DFT results

* stannite-type copper cadmium tin selenide: optB88-vdW average volume per atom 25.3 Å³/atom; vs experiment: volume = 24.26 Å³/atom (diffraction)
* tetragonal potassium borohydride: r2SCAN0 average volume per atom 11.9 Å³/atom; vs experiment: volume = 12.01 Å³/atom (diffraction)
* RbBa₂P₅O₁₅ [Pc]: HSE06+D3 average volume per atom 14.7 Å³/atom; vs experiment: volume = 14.94 Å³/atom (173 K, diffraction)
* spinel cadmium chromium sulfide: HSEsol average volume per atom 18.8 Å³/atom; vs experiment: volume = 19.05 Å³/atom (diffraction)
* ScAu₂ [I4/mmm]: SCAN average volume per atom 17.9 Å³/atom
* blue gold (AuIn₂): optB88-vdW average volume per atom 25.0 Å³/atom; vs experiment: volume = 22.91 Å³/atom (diffraction)
* K2Mo3O10 [C2/c]: DFT-PBEsol average volume per atom 16.4 Å³/atom; vs experiment: volume = 16.02 Å³/atom (diffraction)
* chalcopyrite silver gallium telluride: BLYP average volume per atom 34.1 Å³/atom; vs experiment: volume = 29.51 Å³/atom (diffraction)
* Mn2ZnAs2 [P-3m1]: vdW-DF-cx average volume per atom 17.1 Å³/atom; vs experiment: volume = 19.13 Å³/atom (diffraction)
* Ce3Ga3Ge2O10S3 [P-62c]: r2SCAN+D4 average volume per atom 15.5 Å³/atom
* thio-LISICON Li₄GeS₄: DFT-PBEsol average volume per atom 18.2 Å³/atom; vs experiment: volume = 18.59 Å³/atom (diffraction)
* CrB-type niobium monoboride: DFT-PBE average volume per atom 11.5 Å³/atom; vs experiment: volume = 11.39 Å³/atom (diffraction)